With PBE, we obtain for Al1 Ga1 Sc2 Se6 (space group R3, no. 146) (remark: doubtful: it includes the strain energy of another functional's geometry) an energy of formation of -1.1 eV/atom.
With LDA, we obtain for the Ge1 Pd2 Si1 (001) surface (space group P21/m, no. 11) (t_film = 6.3 Å) (remark: doubtful: it includes the strain energy of another functional's geometry) a surface energy of 1.4 J/m2.
With PBEsol, we obtain for K1 O2 Y1 (space group R-3m, no. 166) a highest zone-centre vibration of the computed cell of 496.9 cm⁻¹.
With r2SCAN+D3(BJ), we obtain for MoSe2 (space group P21/m) a mean spacing of the layers of 6.430 Å.
With PBEsol, we obtain for the (010) surface of lautite (CuAsS) (space group Pnma) (7.5 Å film) a work function of 5.1 eV.
Calculations on the (10-10) surface of NiAs-type CrSb (space group P63/mmc) (10.3 Å film) with r2SCAN+rVV10 yield a work function of 5.1 eV.
With PBE, we obtain for a neutral Y monovacancy in Al2 Ga1 N4 Y1 (space group P-42m, no. 111) (32-atom simulation cell, with respect to the elemental phases) a defect formation energy of 7.5 eV.
With PBEsol, we obtain for a neutral Mo monovacancy in beta-molybdenum monoboride (space group Cmcm, no. 63) (Mo-rich environment, 28 atoms per supercell) a defect formation energy of 2.5 eV.
With r²SCAN, we obtain for a Se atom occupying an As lattice site in Ag1 As1 Ba1 (space group P63/mmc, no. 194) (1 out of 8) a calculated widest gap near the Fermi level of 0.259 eV and a calculated gap between filled and empty levels of 0.000 eV.
With WC, we obtain for Ga4 Mg1 O8 Zn1 (space group F-43m, no. 216) a mean electron mass of 0.26 m_e.
With PBE+D3, we obtain for the As1 In3 P1 Sb1 (11-20) surface (space group P3m1, no. 156) (t_film = 6.6 Å) (remark: doubtful: it includes the strain energy of another functional's geometry) a surface energy of 0.6 J/m2.
With revPBE+D3(BJ), we obtain for the Be1 S2 Se1 Zn2 (010) surface (space group Imm2, no. 44) (t_film = 5.6 Å) an electron affinity of 3.2 eV.
Calculations on the titanium(IV) oxide (010) surface (space group Pnma, no. 62) (t_film = 5.7 Å) with PBE yield an electron affinity of 4.4 eV. In experiments on TiO2 (phase not stated), the electron affinity is 4.2 eV (approximate, solar cell photoanode).
Calculations on a neutral Ga vacancy (site 4 of 5) in Ga5AlP6 (space group Pm) (24-atom cell) with PBE (remark: doubtful) yield a net spin moment of the cell of 0.110 μB and a largest spin moment on one atom of 0.023 μB.
Calculations on Al3 B8 Mg1 (space group P6/mmm, no. 191) with rSCAN (remark: doubtful: the k-mesh, or the interpolation on it, may be too coarse) yield a density of states within about 0.4 eV of the Fermi level of 0.107 states/eV per atom.
With r²SCAN, we obtain for a sheet of GeSb2Se2Te2 (space group R3m) (1 layer) (remark: doubtful) an electron affinity of 5.3 eV.
Calculations on the monoclinic digallium trisulfide (010) surface (space group Cc, no. 9) (t_film = 13.1 Å) with PBEsol (remark: doubtful: it includes the strain energy of another functional's geometry) yield a surface energy of 0.5 J/m2.
Calculations on a sheet of Mo3Se2STe3 with PBEsol yield a hole mass (harmonic mean over directions) of 1.612 m_e.
Calculations on the Al1 As1 Au1 Br1 (010) surface (space group Cc, no. 9) (t_film = 13.7 Å) with r2SCAN+D4 yield an electron affinity of 3.4 eV.
With PBE, we obtain for a neutral Ag-on-In antisite in AgInTe2 (space group R3m) (28-atom cell, from the pure elements) a defect formation energy of 0.5 eV.
Calculations on a Te atom occupying a Sb lattice site in Al1 As2 In2 Sb1 (space group P3m1, no. 156) (-1.6% biaxial strain in the (0001) plane (indexed on the ordered cell), 1 in 4) with LDA (remark: doubtful: it includes the strain energy of another functional's geometry) yield a substitution energy of 0.0 eV.
With LDA, we obtain for the N2 Sc1 Ti1 (010) surface (space group Pmmn, no. 59) (t_film = 8.8 Å) a density of states within about 0.2 eV of the Fermi level of 0.196 states/eV per atom.
Calculations on neutral Ti on the Al site (13-fold site) in Al16 Ir7 Ti6 (space group Fm-3m, no. 225) (29-site supercell) with r²SCAN yield a density of states within about 0.4 eV of the Fermi level of 0.447 states/eV per atom.
With r2SCAN+rVV10, we obtain for a Bi atom occupying a Si lattice site in beta-trisilicon tetranitride (1 out of 12) (remark: doubtful) a net spin moment of the cell of 0.500 μB and a largest spin moment on one atom of 0.103 μB.
With PBEsol, we obtain for the CuPt-ordered In2AsSb (11-20) surface (space group R3m, no. 160) (t_film = 6.7 Å) an electron affinity of 4.5 eV.
With PBEsol, we obtain for Hg1 Te2 Zn1 (space group P-4m2, no. 115) a density of 6.939 g/cm³, a mean distance to the nearest neighbour of 2.688 Å, a mean distance from Hg to its 4 nearest neighbours of 2.808 Å and a mean distance from Zn to its 4 nearest neighbours of 2.649 Å.
Calculations on a neutral F interstitial defect in rock-salt lead monoselenide (Pb-rich environment, 32 atoms per supercell) with AM05 (remark: doubtful: it includes the strain energy of another functional's geometry) yield a defect formation energy of -1.7 eV.
With GLLB-SC, we obtain for a sheet of MoSSe (space group P-3m1) (1 layer) a calculated band gap of 2.2 eV. Measurements on MoSSe (P3m1) find a band gap of 1.96 eV (film, 1 layer, 13 K, scanning tunnelling spectroscopy).
Calculations on a sheet of antimony(III) sulfide (space group R-3m, no. 166) (2-layer) with PBE yield a calculated band gap of 0.5 eV. Experiment gives bulk Sb2S3 (Pnma) a band gap of 1.62 eV.
Calculations on Ba5 O2 Pb1 Sn1 Sr1 (space group P4/mmm, no. 123) with SevenNet-0+D3(BJ) (machine-learned potential) yield a shear modulus (Hill average) of 17.78 GPa, a Young's modulus (Hill average) of 46.89 GPa, an elastic constant C11 of 66.81 GPa, an elastic constant C12 of 30.16 GPa, an elastic constant C13 of 32.72 GPa and an elastic constant C33 of 62.37 GPa.
Calculations on the Ca3 Cl2 Cu2 O4 (101) surface (space group I4/mmm, no. 139) (t_film = 3.8 Å) with LDA (remark: doubtful: it includes the strain energy of another functional's geometry) yield a surface energy of 1.2 J/m2.
Calculations on Co1 Ni1 O6 Ti2 (space group R3, no. 146) with r²SCAN (remark: not the ground state) yield a volume of 10 Å³/atom.